| Compound | Space group | Case | Theory | Remark | Result | measured |
|---|---|---|---|---|---|---|
| RbSn₂Br₅ | I4/mcm, No. 140 | - | HSE06 hybrid DFT | - | calculated energy band gap 3.16 eV | band gap = 3.08 eV (powder, diffuse reflectance) |
| 2H-tungsten disulfide | P6₃/mmc, No. 194 | Mg dopant on a W site, substituted fraction x = 1/8 | rVV10 | - | substitution energy E_sub 2.84 eV | - |
| Zr₃PtNi₂Zn₃ | P-62m, No. 189 | - | HISS | - | calculated energy band gap 0.00 eV | - |
| Pd8AuZn2 | Immm | Ni substituting for Zn, 1 in 6 | GGA-PBEsol | - | substitution energy E_sub 1.65 eV | - |
| HfTiPtS6 | P3m1 | neutral Pt interstitial, 36-atom cell | r2SCAN+D3(BJ) | - | calculated largest energy gap near the Fermi level 0.242 eV; calculated E_LUMO − E_HOMO 0.242 eV | - |
| HfFeRhAl | - | (110) thin film, thickness ≈ 9 Å, In substituted for the outermost Al | GGA-PBEsol | - | magnetization M 0.16 μB/atom | - |
| KHBr₂ | P6₃/mmc, No. 194 | neutral missing Br atom, relative to the pure elements, supercell of 32 atoms | HSE06 hybrid DFT | - | formation energy 3.38 eV | - |
| Cd₂HgTe₃ | Imm2, No. 44 | - | HSE06 hybrid DFT | - | E_form -0.49 eV/atom | - |
| InGaSe₂ | Pmma, No. 51 | 2D sheet, 2-layer slab | DFT-LDA | - | calculated lowest direct band-gap energy E_dir 1.133 eV | - |
| Cu₄Ga₃FeS₈ | C2, No. 5 | - | MACE-MPA-0 (machine-learned potential) | - | shear modulus (VRH average) 29.48 GPa; isotropic Young's modulus in the Voigt–Reuss–Hill (VRH) scheme 77.94 GPa; maximum zone-centre vibrational frequency of the computational cell 327.9 cm^-1; Poisson's ratio νH in the Hill approximation 0.322; longitudinal wave speed cL in a polycrystal 5.149 km/s; transverse wave speed cT in a polycrystalline solid 2.639 km/s | - |
| Ca₂SnSe₄ | Pbam, No. 55 | - | r2SCAN meta-GGA | doubtful | mh* (harmonic average over directions) 1.328 m_0 | - |
| TiAlO₃ | Pnma, No. 62 | - | PBEsol+SOC | - | magnetization M 0.20 μB/atom | - |